{"formula": "WFe", "sg": "Cmmm, orthorhombic", "case": "-1.2% biaxial strain parallel to (001)", "xc": "PBEsol", "magnetic moment per atom [Bohr magnetons per atom]": 0.00}
{"formula": "Rb2AgMnF6", "sg": "Fm-3m, cubic", "xc": "vdW-DF-cx", "magnetic moment per atom [Bohr magnetons per atom]": 0.40}
{"formula": "Fe2CoNi", "sg": "Cmcm", "case": "on the lattice of Fe2CoPd", "xc": "PBEsol", "magnetic moment per atom [Bohr magnetons per atom]": 2.02}
{"formula": "Co5Ni3Si2Ge2", "sg": "Pmm2, orthorhombic", "xc": "AM05", "magnetic moment per atom [Bohr magnetons per atom]": 0.04}
{"formula": "orthorhombic lithium copper vanadate", "case": "(010)-plane biaxial strain: -4.5%, cell clamped out of plane", "xc": "LDA", "remark": "doubtful: it relaxed to a cell whose proportions differ from the given one's by over 8%", "magnetic moment per atom [Bohr magnetons per atom]": 0.13, "lab value": "unstrained LiCuVO4 (Imma): saturation moment per atom 0.1643 μB (single crystal, in a saturating field, along c, 1.3 K, pulsed-field magnetisation)"}
{"formula": "Ag3Co3Sn2", "sg": "R-3m, rhombohedral", "xc": "PBEsol", "magnetic moment per atom [Bohr magnetons per atom]": 0.40}
{"formula": "manganese diboride", "sg": "P6/mmm, hexagonal", "case": "(11-20)-plane biaxial strain: -3.6%, cell clamped out of plane", "xc": "optB88-vdW", "remark": "not the ground state", "magnetic moment per atom [Bohr magnetons per atom]": 0.55, "lab value": "unstrained MnB2 (AlB2 type, P6/mmm): saturation moment per atom 0.0633 μB"}
{"formula": "K3CoV2O8", "sg": "C2/m, monoclinic", "xc": "PBE+U", "magnetic moment per atom [Bohr magnetons per atom]": 0.29}
{"formula": "MnFePd6", "sg": "P4/mmm, tetragonal", "xc": "PBEsol", "magnetic moment per atom [Bohr magnetons per atom]": 1.11}
{"formula": "Fe3Pt2Mn3", "sg": "P-4m2, tetragonal", "xc": "LDA", "remark": "not the ground state", "magnetic moment per atom [Bohr magnetons per atom]": 1.91}
{"formula": "CoAg2Cu", "sg": "Ama2, orthorhombic", "case": "uniaxially strained by +2% along [010]", "xc": "PBEsol", "magnetic moment per atom [Bohr magnetons per atom]": 0.37}
{"formula": "CrMn2GaN", "sg": "P4/mmm, tetragonal", "xc": "LDA", "magnetic moment per atom [Bohr magnetons per atom]": 0.41}
{"formula": "SrMnOsO4", "sg": "I4mm", "xc": "PBEsol", "magnetic moment per atom [Bohr magnetons per atom]": 0.70}
{"formula": "CoNiIn", "sg": "P3m1", "case": "+3% biaxial strain in the (0001) plane, other dimensions held", "xc": "LAK", "magnetic moment per atom [Bohr magnetons per atom]": 0.66}
{"formula": "HfVS4", "sg": "Cmmm, orthorhombic", "xc": "PBEsol", "magnetic moment per atom [Bohr magnetons per atom]": 0.16}
{"formula": "MnCuAl4", "sg": "I422, tetragonal", "xc": "PBE", "magnetic moment per atom [Bohr magnetons per atom]": 0.19}
{"formula": "Sr3Fe8B6", "sg": "Fmmm, orthorhombic", "xc": "PBE", "magnetic moment per atom [Bohr magnetons per atom]": 0.54}
{"formula": "MnFeCoPt", "sg": "Pmm2", "xc": "RPBE", "magnetic moment per atom [Bohr magnetons per atom]": 0.00}
{"formula": "CoFe", "sg": "Cmmm", "case": "+0.75% uniaxial strain along [001]", "xc": "PBEsol", "magnetic moment per atom [Bohr magnetons per atom]": 2.16, "lab value": "unstrained Fe0.5Co0.5 (Pm-3m): saturation moment per atom 2.42 μB (magnetization)"}
{"formula": "Mn2FeNi3", "sg": "Pmmm, orthorhombic", "case": "uniaxially strained by -1% along [100]", "xc": "PBEsol", "magnetic moment per atom [Bohr magnetons per atom]": 1.04}
{"formula": "Fe3O4", "sg": "Fd-3m", "case": "at 8 GPa", "xc": "PBEsol", "magnetic moment per atom [Bohr magnetons per atom]": 0.57, "lab value": "Fe3O4 (Fd-3m) at ambient pressure: saturation moment per atom 0.586 μB (approximate)"}
{"formula": "MnCoB8", "sg": "P2/m, monoclinic", "case": "+1.5% biaxial strain parallel to (001)", "xc": "PBE", "magnetic moment per atom [Bohr magnetons per atom]": 0.12}
{"formula": "TiSi2C2Sn", "sg": "Imm2", "xc": "PBE", "magnetic moment per atom [Bohr magnetons per atom]": 0.18}
{"formula": "CoPdNi", "sg": "P3m1, trigonal", "xc": "optB88-vdW", "magnetic moment per atom [Bohr magnetons per atom]": 0.91}